Simulation summary

| Compound | Space group | measured | Method | Remark | Theoretical band gap [eV] |
|---|---|---|---|---|---|
| La₂Al₇ | #164 | - | r2SCAN meta-GGA | - | 0.00 |
| Li2Zn3F8 | P4332 | - | HSE06 hybrid DFT | - | 7.11 |
| Pb₆WO₆(BO₃)₂ | #63 | - | r2SCAN+rVV10 | - | 2.60 |
| scheelite-type SrMoO₄ | - | - | DD-r2SCANH with spin-orbit coupling | - | 6.65 |
| CrTaO₄ | #109 | CrTaO4 (alloy, P42/mnm): band gap = 2.82 eV (UV-vis diffuse reflectance) | r2SCAN+rVV10 | - | 2.20 |
| Hf₂Mn₃Si | #194 | - | r2SCAN meta-GGA | - | 0.00 |
| TiWNi₆ | #25 | - | r2SCAN meta-GGA | - | 0.00 |
| PbSnTe2 | R-3m | - | HSE06 hybrid DFT | - | 0.67 |
| CdAs₂ | #33 | CdAs2 (I4122): band gap = 1.0 eV (approximate value, crystalline) | HSE06 hybrid DFT | - | 1.66 |
| MgCdSe2 | Pna21 | - | r2SCAN+rVV10 | - | 2.17 |
| Na₂Ca₂Si₅O₁₃ | #2 | - | DD-r2SCANH | - | 8.70 |
| AlSiCN | #31 | - | DD-RSH-CAM | - | 4.52 |
| DyPtSn | #189 | - | r2SCAN meta-GGA | 4f levels left out | 0.00 |
| TlPbCuAs2S5 | P-1 | - | HSE06 hybrid DFT | - | 2.20 |
| ZnInGaSe₄ | #82 | - | r2SCAN+rVV10 | - | 1.70 |
| Li₃ScMg₄ | #229 | - | r2SCAN meta-GGA | - | 0.00 |
| kesterite Ag₂ZnGeS₄ | - | Ag2ZnGeS4 (phase not stated): band gap = 2.5 eV (powder) | QSGW | - | 2.91 |
| monoclinic BiScO₃ | - | - | HSE06 hybrid DFT | - | 3.81 |
| anti-K2NiF4-type K₄OBr₂ | - | - | HSE06 hybrid DFT | - | 2.19 |
| CaGdAlO4 | Aem2 | CaGdAlO4 (I4/mmm): band gap = 4.5 eV (single crystal) | HSE06 hybrid DFT | - | 5.09 |
| CaBi4O9 | Cmc21 | - | HSE06 hybrid DFT | - | 1.06 |
| MgNbFe₄ | #216 | - | r2SCAN meta-GGA | - | 0.00 |
| BeZnGe₂As₄ | #121 | - | HSE06 hybrid DFT | - | 0.49 |
| MgCd₂ZnTe₄ | #82 | - | an optimally tuned hybrid with spin-orbit coupling | - | 2.30 |
| CaZn₄Se₅ | #156 | - | HSE06 hybrid DFT | - | 0.72 |
| Rb₂WO₄ | #12 | - | DD-RSH-CAM with spin-orbit coupling | - | 8.74 |
| cristobalite-type BAsO₄ | - | - | DD-r2SCANH with spin-orbit coupling | - | 9.02 |
| SrBON | #167 | - | r2SCAN meta-GGA | - | 4.00 |
| BaSr3Bi2O | I4mm | - | HSE06 hybrid DFT | - | 1.26 |
| Ag2CdO4 | I41/amd | - | HSE06 hybrid DFT | - | 1.98 |
| Tb3AlS6 | Cmc21 | - | HSE06 hybrid DFT | 4f levels left out | 3.11 |
| 4H-SiC | P63mc | band gap = 3.26 eV (4H, indirect) | HSE06 hybrid DFT | - | 3.15 |